Calculated properties

chalcopyrite CuInS2 (space group I-42d), Pt substituting for Cu, 25% Pt by r2SCAN+SOC → theoretical energy gap between occupied and unoccupied states 0.000 eV
V3Co13 (space group Amm2), neutral cobalt vacancy (site 6 of 7), supercell of 32 atoms by BEEF-vdW (remark: doubtful) → density of states within about 0.4 eV of the Fermi energy 1.257 states/eV per atom, spin polarization near the Fermi level -34.37 %, total magnetic moment per cell 21.35 μ_B, highest spin moment of any atom 1.480 μ_B
HfZrAg2 (space group Cmm2) by PET-OMat-S (machine-learned potential) → bulk modulus 105 GPa
Sr2MnGe2O7 melilite, neutral germanium-on-strontium antisite defect, 48-atom supercell, elemental reference states by DFT-PBEsol → formation enthalpy 5.0 eV
Sn2OF5 (space group C2/m) by DFT (LDA) → theoretical largest energy gap near the Fermi level 2.067 eV, theoretical energy gap between occupied and unoccupied states 2.067 eV
Ca2YAu2AgIn3 (space group Amm2), (010) slab, d_slab = 20.3 Å by DFT-HSE06 (remark: doubtful) → density of states within about 0.2 eV of the Fermi energy 0.476 states/eV per atom
Ir2CoNiAl4 (space group P4/mmm), neutral oxygen interstitial, 32-atom supercell, elemental reference states by DFT-HSE06 (remark: doubtful: it includes the strain energy of another functional's geometry) → formation enthalpy -1.1 eV
Cs2CuMnCl6 (space group I4/mmm) by TM → magnetic moment per atom 0.4 Bohr magnetons per atom
WO2Cl2 (space group Cc), sheet, 3 layers by r2SCAN+rVV10 → theoretical Eg (direct) 2.494 eV; vs expt.: bulk WO2Cl2 (Cc): band gap 2.8 eV (UV-vis diffuse reflectance)
CaGa2O4 (space group Fd-3m), neutral hydrogen interstitial, 28-atom supercell, elemental reference states by DFT (LDA) (remark: doubtful: it includes the strain energy of another functional's geometry) → formation enthalpy 1.5 eV
rocksalt HfC, gadolinium-on-hafnium substitution, 1 of 16 replaced by PET-OMat-S (machine-learned potential) → energy of substitution 2.5 eV
BaSrCa2Sb2O (space group Imm2) by DFT-PBEsol → conduction-band effective mass 0.17 m0
Co7Pd2Ni5 (space group P3m1), gold-on-palladium substitution (next to 6 Ni and 6 Pd), 16.7% Au doping by DFT-PBEsol → density of states within about 0.4 eV of the Fermi energy 1.218 states/eV per atom, spin polarization near the Fermi level -60.90 %, total magnetic moment per cell 45.06 μ_B, highest spin moment of any atom 1.781 μ_B
Ga2AlPAs2 (space group Imm2), (010) surface, 17.8 Å film by DFT (LDA) (remark: doubtful: it includes the strain energy of another functional's geometry) → E_surf 0.8 J m-2
ZrTiCoPd, (110)-oriented slab, ~8 Å thick, indexed on the ordered crystal's axes, outermost Co replaced by Ir by DFT-r2SCAN → electron work function 4.0 eV
LaIr2GaGe (space group P4/nmm), (100) surface, 8.4 Å film by rev-vdW-DF2 → electron work function 4.0 eV